DFT results

PBE+U gives Eu3Fe2Sn3 (space group Cmcm, no. 63) a lattice constant a of 4.709 Å, a lattice constant b of 11.63 Å and a lattice constant c of 15.67 Å. Experimentally, unstrained YAlO3 (orthorhombic perovskite, Pnma) has a density of 5.35 g/cm³. PBEsol gives YAlO3 (yttrium orthoaluminate) (space group R-3c, no. 167) (-2.4% axial strain in the [0001] direction) a lattice constant a of 5.280 Å, a lattice constant c of 12.29 Å, a density of 5.501 g/cm³, a mean distance to the nearest neighbour of 1.951 Å, a shortest distance from Al to its first shell of neighbours of 1.881 Å and a longest distance from Al to its first shell of neighbours of 1.881 Å. PBEsol gives Pt8GeSi3 (space group P2/m, no. 10) (ε_biax = +0.5% in the (001) plane) a lattice constant a of 4.122 Å, a lattice constant b of 5.600 Å, a lattice constant c of 8.162 Å, a density of 15.19 g/cm³, a mean distance to the nearest neighbour of 2.456 Å and a shortest distance from Si to its first shell of neighbours of 2.433 Å. r2SCAN gives VMo2NbO8 (space group Pmmm) (at 6 GPa) (remark: doubtful) a lattice constant a of 2.773 Å, a lattice constant b of 6.755 Å, a lattice constant c of 6.830 Å, a density of 6.018 g/cm³, a mean distance to the nearest neighbour of 1.950 Å and a shortest distance from V to its first shell of neighbours of 1.940 Å. PBE+U predicts that Sr3MnGaO6 (space group C2/c) has a lattice constant a of 9.334 Å, a lattice constant b of 9.819 Å, a lattice constant c of 6.716 Å and a β of the conventional cell of 94.00 °. PBE+U gives Sr4MnWO8 (space group Cmmm) a lattice constant a of 5.719 Å, a lattice constant b of 12.83 Å and a lattice constant c of 5.743 Å. PBE predicts that ZrTaCSi (space group R3m) has a lattice constant a of 3.226 Å, a lattice constant c of 20.13 Å, a density of 8.575 g/cm³, a mean distance to the nearest neighbour of 2.356 Å, a shortest distance from C to its first shell of neighbours of 2.196 Å and a longest distance from C to its first shell of neighbours of 2.293 Å. In experiments on YNi3Ga2 (P6/mmm), a = 8.7, c = 4.115 Å (diffraction). PBE predicts that YNi3Ga2 (space group P6/mmm) has a lattice constant a of 8.912 Å and a lattice constant c of 3.934 Å.